DFT results

Formula; Symmetry; System; Functional; Remark; Result; observed
PbMgSSe; R3m; -; RPBE; -; volume 30.0 Å³ per atom; -
alpha-CsCl; Pm-3m; +1.5% biaxial strain in the (110) plane; LDA; without LO-TO splitting; top optical phonon 114 cm⁻¹; CsCl (Pm-3m): highest zone-centre phonon = 101 cm⁻¹ (film, far-infrared transmission)
NaMn3Fe2O8; #160; -; r²SCAN; -; net moment 0.85 μB per atom; -
Ti4CN3; #65; biaxial ε_∥ = -2%, (001) plane; r²SCAN; -; "longest distance from Ti to its first shell of neighbours 2.132 Å; strain normal to the (001) plane 1.187 %"; -
GeSiN2O; #4; -; HSE06@PBE; -; calculated smallest direct gap 5.285 eV; -
TiO2; P6422; -; GGA-PBEsol; -; "density 2.240 g/cm³; mean distance to the nearest neighbour 1.810 Å; lattice constant a 5.715 Å; lattice constant c 6.279 Å; mean distance from the Ti site to its 4 nearest neighbours 1.810 Å"; TiO2 (tetragonal): density = 4.23 g/cm³ (298 K)
HgSn2ZnSe4; #129; -; r²SCAN; doubtful: it includes the strain energy of another functional's geometry; energy of formation -0.16 eV per atom; -
BiSb; #160; biaxial ε_∥ = +3%, (11-20) plane; GGA-PBE; doubtful; energy relative to the unstrained cell 10.76 meV/atom; -
InLiO; #123; P = 2.5 GPa; PET-MAD-S 1.6 (machine-learned potential); without LO-TO splitting; top optical phonon 369 cm⁻¹; -
Mg3PAs; #67; biaxial ε_∥ = -2%, (100) plane; GGA-PBE; -; "lattice constant a 8.629 Å; lattice constant b 8.593 Å; lattice constant c 5.993 Å; density 2.673 g/cm³; mean distance to the nearest neighbour 2.600 Å; shortest distance from As to its first shell of neighbours 2.631 Å"; -
Ba2ZrHfO6; #225; -; HSEsol; -; calculated band gap 4.87 eV; -
TiSnSe4; #74; -; GGA-PBE; -; energy of formation -0.69 eV per atom; -
Ca2HgSb; #225; biaxial ε_∥ = +1%, (111) plane; GGA-PBEsol; -; volume 27.3 Å³ per atom; -
ZrSnS3Se; #156; uniaxially strained by +1.5% along [1-100]; PBE+D3(BJ); -; "hole mass (harmonic mean over directions) 0.306 m_e; energy relative to the unstrained cell 1.770 meV/atom; uniaxial stress, positive in tension 1.698 GPa"; -
In3Na5O4; #8; -; rev-vdW-DF2; -; energy of formation -1.03 eV per atom; -
W2NCl8; #2; -; GGA-PBE; doubtful; density of states within about 0.4 eV of the Fermi level 0.411 states/eV per atom; -